Calculated properties

compound & symmetry & functional & result & expt. \\
\hline
ordered Li2Sr0.5Ca0.5Si & R-3m & r2SCAN+rVV10 & bulk modulus K 41 GPa & - \\
HgSi2H6 & P2_1/c & HSE06 & calculated smallest valence-to-conduction band separation at the same k-point 3.59 eV & - \\
CsClF2 & Ibam & r²SCAN & net magnetization 0.0 μ_B/atom & - \\
vanadium oxide VO & C2/m & r²SCAN & ρ_calc 5.70 g/cc; signed distance to the hull of all other phases (positive above) 37 meV per atom; E_coh 5.96 eV per atom & VO (cubic, Fm-3m): cohesive energy 6.1555 eV per atom (0 K); VO (rock-salt, Fm-3m): density 5.758 g/cm³ (287 K) \\
AgPO3 & P2_12_12_1 & PBE & volume per atom 16 Å^3/atom & AgPO3 (P21/c): volume 13.24 Å³/atom (293 K, diffraction) \\
Na2Mg(CO3)2 & R-3 & r2SCAN+rVV10 & modulus of rigidity (G) 43 GPa; Young's modulus 110 GPa & - \\
NpRhGe & Pnma & PBE & maximum atomic magnetic moment μ_max 3.21 Bohr magnetons; saturation magnetization 0.00 T; abs((N_↑ − N_↓)/(N_↑ + N_↓)) at E_F 0.0 %; lowest energy among non-FM spin configurations, referenced to FM -27 meV per magnetic atom & - \\
Sr3CuAu2As3 & Cmcm & r2SCAN+rVV10 & net magnetization 0.0 μ_B/atom & - \\
intermetallic ScIn9 & C2/m & r²SCAN & bulk modulus K 50 GPa & - \\
Fe5Sc3O12 & P1 & r²SCAN & formation enthalpy -2.4 eV per atom & - \\
thallium cadmium fluoride Tl2CdF4 & Pnnm & r²SCAN & calculated electronic band gap 3.3 eV & - \\
lithium copper fluoride LiCuF4 & P2_1/c & HSE06 & calculated electronic band gap 3.3 eV & - \\